{"formula": "MgZn4Te5", "sg": "R3m", "xc": "r2SCAN meta-GGA", "volume [Å³ per atom]": 30}
{"formula": "dhcp palladium", "experimental value": "Pd (Fm-3m): volume = 14.71 Å³/atom (diffraction)", "xc": "DFT (PBEsol)", "volume [Å³ per atom]": 15}
{"formula": "CoCu", "sg": "C2/m", "xc": "DFT (PBE)", "volume [Å³ per atom]": 11}
{"formula": "SnPbTe2", "sg": "P4/mmm", "xc": "DFT (PBE)", "volume [Å³ per atom]": 34}
{"formula": "Sb8SeSTe10", "sg": "P-1", "xc": "revPBE+D3(BJ)", "volume [Å³ per atom]": 30}
{"formula": "PtPdSe2S2", "sg": "Pc", "xc": "rev-vdW-DF2", "volume [Å³ per atom]": 21}
{"formula": "HfMoP2", "sg": "Imm2", "xc": "DFT (PBEsol)", "volume [Å³ per atom]": 16}
{"formula": "CrNbC2", "sg": "P-6m2", "xc": "PET-MAD-S 1.6 (machine-learned potential)", "volume [Å³ per atom]": 10}
{"formula": "Ru2Ni3Si10", "sg": "Immm", "xc": "DFT-LDA", "volume [Å³ per atom]": 14}
{"formula": "TaFe", "sg": "Pm-3m", "xc": "DFT (PBE)", "volume [Å³ per atom]": 14}
{"formula": "GaAlAsP", "sg": "I212121", "xc": "DFT-LDA", "volume [Å³ per atom]": 21}
{"formula": "CSi3", "sg": "Cm", "xc": "DFT (PBEsol)", "volume [Å³ per atom]": 14}
{"formula": "LaB2C2", "sg": "P4/mbm", "experimental value": "volume = 11.55 Å³/atom (diffraction)", "xc": "SevenNet-0 (machine-learned potential)", "volume [Å³ per atom]": 12}
{"formula": "YP (yttrium monophosphide)", "sg": "I4/mmm", "experimental value": "YP (Fm-3m): volume = 22.57 Å³/atom (diffraction)", "xc": "DFT (PBEsol)", "volume [Å³ per atom]": 22}
{"formula": "HfTiO4", "sg": "P21", "xc": "SevenNet-l3i5 (machine-learned potential)", "volume [Å³ per atom]": 11}
{"formula": "CrCS", "sg": "Pmn21", "xc": "DFT-LDA", "volume [Å³ per atom]": 10}
{"formula": "Mg2AgAu", "sg": "P4/mmm", "xc": "PET-MAD-S 1.6 (machine-learned potential)", "volume [Å³ per atom]": 18}
{"formula": "Pd5PtGe3", "sg": "Amm2", "xc": "DFT (PBEsol)", "volume [Å³ per atom]": 15}
{"formula": "SnSi2Ge3", "sg": "Cmc21", "xc": "GFN1-xTB (tight binding)", "volume [Å³ per atom]": 24}
{"formula": "ScSbSTe2", "sg": "R3m", "xc": "DFT-LDA", "volume [Å³ per atom]": 26}
{"formula": "FeAl", "sg": "Pm-3m", "experimental value": "volume = 12.32 Å³/atom (diffraction)", "xc": "PET-OMat-S (machine-learned potential)", "volume [Å³ per atom]": 12}
{"formula": "Sc2TaNbO8", "sg": "C222", "xc": "DFT (PBEsol)", "volume [Å³ per atom]": 13}
{"formula": "BaSrZrTiO6", "sg": "F-43m", "xc": "SevenNet-l3i5 (machine-learned potential)", "volume [Å³ per atom]": 14}
{"formula": "scrutinyite-type stannic oxide", "experimental value": "SnO2 (P42/mnm): volume = 11.92 Å³/atom (diffraction)", "xc": "DFT-LDA", "volume [Å³ per atom]": 11}